First-principles data

* rhombohedral HgSrO$_2$ in R-3m, no. 166, (0001) biaxial strain, ε = +0.75%: DFT (LDA) strain energy 0.707 meV/atom, mean biaxial stress (tension positive) 0.790 GPa
* rhombohedral indium sulphide (In$_2$S$_3$) in R-3c, no. 167: DFT-PBEsol θ$_D$^el 268.7 K
* SnSi3 in P-4m2: DFT-PBE theoretical min. direct gap 0.506 eV
* tetragonal CuZr in P4/nmm, no. 129: DFT-r2SCAN electronic density of states near the Fermi level (within about 0.2 eV) 0.569 states/eV per atom, mean Fermi speed 5.031 10⁵ m/s
* cubic rubidium chloride (RbCl) in Pm-3m, no. 221: PET-OMAD-S (machine-learned potential) bulk modulus 20 GPa [expt.: bulk modulus 18.2 GPa (CsCl structure, high-pressure phase, equation-of-state fit extrapolated to zero pressure, high-pressure X-ray diffraction)]
* orthorhombic MoWN$_2$ in Pmm2, no. 25: DFT-PBEsol lattice parameter a 2.843 angstrom, b 2.849 angstrom, length of lattice vector c 4.934 angstrom, ρ$_{calc}$ 12.79 g/cm^3, average nearest-neighbour interatomic distance 2.159 angstrom
* β-lithium antimonide, +1% strain along the [111] axis, no transverse cell relaxation: DFT-PBE theoretical min. direct gap 2.252 eV [expt.: Li3Sb (Fm-3m): smallest direct gap 3.1 eV (film, optical)]
* L12 InAg$_3$: DFT-PBEsol lattice parameter a 4.140 angstrom, ρ$_{calc}$ 10.26 g/cm^3, average nearest-neighbour interatomic distance 2.927 angstrom, minimum first-shell distance around In 2.927 angstrom, longest center-to-vertex distance in the In coordination polyhedron 2.927 angstrom [expt.: a = 4.144 Å (diffraction)]
* MgZnSSe in P3m1, -1.5% biaxial strain in the (0001) plane: PET-OMat-S (machine-learned potential) strain energy 3.346 meV/atom, mean biaxial stress (tension positive) -1.567 GPa
* hexagonal PtRu$_3$ in P-6m2, no. 187, in the unit cell of Ru$_3$Cu: DFT-PBEsol average nearest-neighbour interatomic distance 2.575 angstrom, ⟨d⟩ from the Pt site to its 12 NNs 2.678 angstrom
* hexagonal boron nitride (BN) in P-6m2, no. 187, initial space group P-6m2: DFT-HSE06 theoretical min. direct gap 5.842 eV [expt.: BN (hexagonal (layered), P63/mmc): smallest direct gap 6.42 eV (film, 300 K, photocurrent excitation spectroscopy)]
* B20 cobalt monosilicide, P = 1.5 GPa: PET-OMAD-S (machine-learned potential) longitudinal sound velocity v$_l$ (polycrystalline) 7.578 km s⁻¹, polycrystalline transverse sound velocity 4.214 km s⁻¹, θ$_D$^el 638.8 K [expt.: CoSi (B20, P213) at ambient pressure: Debye temperature 625 K (from elastic constants)]
* zinc-blende InP in F-43m, +2.4% uniaxial strain along [110], other dimensions held: DFT-PBE strain energy 4.840 meV/atom, uniaxial stress (tension positive) 2.441 GPa
* Sm-type metallic lithium, [11-20], [0001] shear strain component = +3.38%: r2SCAN+D4 electronic density of states near the Fermi level (within about 0.2 eV) 0.457 states/eV per atom, mean Fermi speed 8.525 10⁵ m/s, strain energy 0.476 meV/atom, shear stress 0.178 GPa
* tetragonal SbGa$_2$AlN$_4$ in P-4m2, no. 115: DFT-PBE V/N 13.1 Å³ per atom
* tetragonal GeSiC$_2$ in P-4m2, no. 115, under uniaxial strain of -1% in the [001] direction: HSE06@PBE theoretical electronic band gap 2.44 eV
* trigonal GaIn$_2$N$_3$ in P-3m1, no. 164, (0001) biaxial strain, ε = +1%: optB88-vdW theoretical min. direct gap 0.619 eV
* rhombohedral LISe (LiInSe$_2$) in R-3m, no. 166: HSE06@PBE theoretical min. direct gap 1.792 eV [expt.: LiInSe2 (Pna21): band gap 2.86 eV]
* hexagonal Zn$_5$La in P6/mmm, no. 191: PET-OMAD-S (machine-learned potential) shear modulus (VRH average) 38.69 GPa, VRH Young's modulus 99.59 GPa, C$_{11}$ 118.0 GPa, C$_{12}$ 55.44 GPa, C$_{13}$ 54.80 GPa, C$_{33}$ 137.3 GPa
* HfTaC2 in P4/mmm: DFT-PBE V/N 11.8 Å³ per atom
* rhombohedral KO$_3$Nb: HSE06@PBE theoretical electronic band gap 4.00 eV
* WC-type tantalum monocarbide: DFT-PBEsol (remark: doubtful) ρ$_{ab}$ (phonon-limited, 300 K) 61.86 micro-ohm cm, ρ$_{ph}$(300 K) along c 101.2 micro-ohm cm, e-ph coupling constant 2.005, electron MFP at 300 K 1.142 nm [expt.: TaC (cubic (A1), Fm-3m): resistivity 25 μΩ cm; TaC (cubic face-centered, Fm-3m): resistivity 24 μΩ cm; TaC (rock salt, Fm-3m): electron–phonon coupling constant 0.65 (powder, by McMillan's formula, specific heat and Tc with McMillan formula)]
* Mg3ZnF8 in Immm: DFT-PBEsol polycrystalline transverse sound velocity 3.591 km s⁻¹, θ$_D$^el 535.8 K
* rhombohedral WTiGe in R3m, no. 160: MACE-MPA-0 (machine-learned potential) (remark: doubtful: it relaxed to a cell whose proportions differ from the given one's by over 8%) C$_{11}$ -119.2 GPa, C$_{12}$ 371.7 GPa, C$_{13}$ 107.0 GPa, C$_{33}$ 301.9 GPa, C$_{44}$ -155.7 GPa